Calculated properties

GGA-PBEsol predicts that B2 ScRu in Pm-3m (-1.5% biaxial strain in the (001) plane) has an average volume per atom of 16 Å³/atom. Experimentally, unstrained ScRu (Pm-3m) has a volume of 16.43 Å³/atom (diffraction).

LDA gives CrMnV2O8 in C2/m (-1% biaxial strain in the (001) plane) an average volume per atom of 11 Å³/atom.

optB88-vdW gives Pt1 Rh1 in P4/mmm an average volume per atom of 15 Å³/atom.

r²SCAN gives Cu5 Eu1 K1 Pd5 in Cmm2 an average volume per atom of 17 Å³/atom.

GGA-PBEsol predicts that LiZnAlF6 in P312 has an average volume per atom of 10 Å³/atom.

GGA-PBEsol predicts that WGe in P213 has an average volume per atom of 15 Å³/atom.

GGA-PBE predicts that N8 Nb4 Ta3 Zr1 in P3m1 (P = 9 GPa) has an average volume per atom of 11 Å³/atom.

PET-OMat-S (machine-learned potential) gives Al5 In3 P8 in Cm an average volume per atom of 23 Å³/atom.

r²SCAN gives Cu1 In1 in R-3m an average volume per atom of 18 Å³/atom.

WC predicts that Ga2AlSbN2As2 in P3m1 has an average volume per atom of 17 Å³/atom.

PET-MAD-S 1.6 (machine-learned potential) predicts that F3 I1 Sn2 in Cmcm has an average volume per atom of 23 Å³/atom. Experiment gives it a volume of 22.97 Å³/atom (diffraction).

TPSS gives zinc-blende VN in F-43m an average volume per atom of 11 Å³/atom. When VN (Fm-3m) is measured, the volume is 8.82 Å³/atom (293 K, diffraction).